| Compound | Space group | System | experimental value | Method | V/N [Å3/atom] |
|---|---|---|---|---|---|
| chalcopyrite silver aluminium selenide | - | -3% biaxial strain in the (110) plane | unstrained AgAlSe2 (I-42d): volume = 23.83 Å³/atom (diffraction) | DFT-PBE | 24.5 |
| Sn4ZnTe5 | I4/mmm | - | - | MACE-MPA-0 (machine-learned potential) | 31.2 |
| bulk Janus 3R-MoSSe | - | +2% uniaxial strain along [11-20] | - | GFN1-xTB (tight binding) | 18.9 |
| ordered HgS0.5Te0.5 | R3m | - | - | Stillinger-Weber (force field) | 29.0 |